Simulation summary

## full-Heusler CrCo₂Si
optB88-vdW results
calculated Eg: 0.00 eV

## GaInN₂ (gallium indium nitride) in P3m1, trigonal, neutral native nitrogen interstitial (Nᵢ), supercell of 36 atoms
HSE03 results
remark: doubtful: the moment doesn't fit the electron count, so bands are partly filled on this k-mesh
calculated maximum gap around the Fermi energy: 0.282 eV
calculated energy separation between the highest filled and lowest empty states: 0.000 eV
total spin moment per cell: 1.214 Bohr magnetons
largest local magnetic moment (spin contribution): 0.299 Bohr magnetons
measured: In0.5Ga0.5N (alloy, wurtzite, P63mc): band gap 1.75 eV (film, 295 K, optical absorption)